With LDA, we obtain for orthorhombic WMoCo₂ (Cmmm, orthorhombic) (on the lattice of TaMoCo2) a net moment of 0.0 μB per atom.

Calculations on Fe3Co2Ni2 (Cm) (+3% biaxial strain in the (010) plane) with PBEsol yield a net moment of 1.8 μB per atom.

With PBEsol, we obtain for monoclinic CaTiCd₄Sb₄ (P2/m, monoclinic) a net moment of 0.2 μB per atom.

Calculations on orthorhombic LiFeF₃ (Cmc2₁, orthorhombic) with LDA yield a net moment of 0.0 μB per atom.

Calculations on monoclinic Ni₃Fe₄ (C2/m, monoclinic) with PBE yield a net moment of 1.7 μB per atom.

Calculations on Fe2CoNi2 (R-3m) with r2SCAN yield a net moment of 1.7 μB per atom.

Calculations on trigonal CoMnNi (P3m1, trigonal) (on the lattice of CoPtNi) with LDA yield a net moment of 1.3 μB per atom.

Calculations on trigonal Sr₂TiCrTe₆ (P3̄m1, trigonal) with PBEsol yield a net moment of 0.3 μB per atom.

Calculations on tetragonal CaMnSO₂ (P4/mmm, tetragonal) (at 4 GPa) with revTPSS yield a net moment of 0.0 μB per atom.

Calculations on orthorhombic Fe₃Co₅ (Amm2, orthorhombic) with PBEsol yield a net moment of 1.9 μB per atom.

With PBEsol, we obtain for rhombohedral TaNbMn₂Ru₄ (R3̄m, rhombohedral) (-3% biaxial strain in the (0001) plane) a net moment of 1.0 μB per atom.

With PBE, we obtain for rhombohedral Cu₃CoN (R3m, rhombohedral) (on the lattice of Ni3CoN) a net moment of 0.1 μB per atom.

With PBE, we obtain for hexagonal Mn₃Ge (P6₃/mmc, hexagonal) a net moment of 1.2 μB per atom. Experiment gives Mn3Ge (D0_22, I4/mmm) a saturation moment per atom of 0.23 μB (298 K, composition Mn3.4Ge).

Calculations on trigonal GdYO₃ (P3m1, trigonal) with r2SCAN yield a net moment of 1.4 μB per atom.

Calculations on monoclinic Ta₂NbCrV₂C₄ (Pm, monoclinic) (on the lattice of Ta2HfNbV2C4) with PBE yield a net moment of 0.1 μB per atom.

With PBEsol, we obtain for hexagonal YMn₂Al₃ (P6/mmm, hexagonal) a net moment of 0.8 μB per atom.

Calculations on cubic TiTa₂ (Fd3̄m, cubic) with WC yield a net moment of 0.3 μB per atom.

Calculations on cubic Pb₂FeBiO₆ (Fm3̄m, cubic) (at 5 GPa) with PBEsol (remark: not the ground state; doubtful: the k-mesh, or the interpolation on it, may be too coarse) yield a net moment of 0.3 μB per atom.

Calculations on Co3Ni2Cu3Al8 (Pmm2) with LDA (remark: doubtful: the smearing may have much effect on the result) yield a net moment of 0.0 μB per atom.

Calculations on rhombohedral CoB₂SnO₆ (R3̄, rhombohedral) with r2SCAN yield a net moment of 0.3 μB per atom. Experiment gives it a saturation moment per atom of 0.213 μB (powder, in a saturating field, 1.8 K, saturation magnetization in fields up to 14 T).

With r2SCAN, we obtain for orthorhombic FePtB₂ (Amm2, orthorhombic) a net moment of 0.4 μB per atom.

With r2SCAN, we obtain for tetragonal vanadium(IV) oxide (P4₂/mnm, tetragonal) (on the lattice of NbO2) a net moment of 0.3 μB per atom.

Calculations on monoclinic Co₃Pd₂Ni₃ (Pm, monoclinic) (+2% biaxial strain in the (001) plane, other dimensions held) with PBE yield a net moment of 1.0 μB per atom.

With PBE, we obtain for tetragonal Mn₃Pt₃Ni₂ (P4mm, tetragonal) (remark: not the ground state) a net moment of 1.6 μB per atom.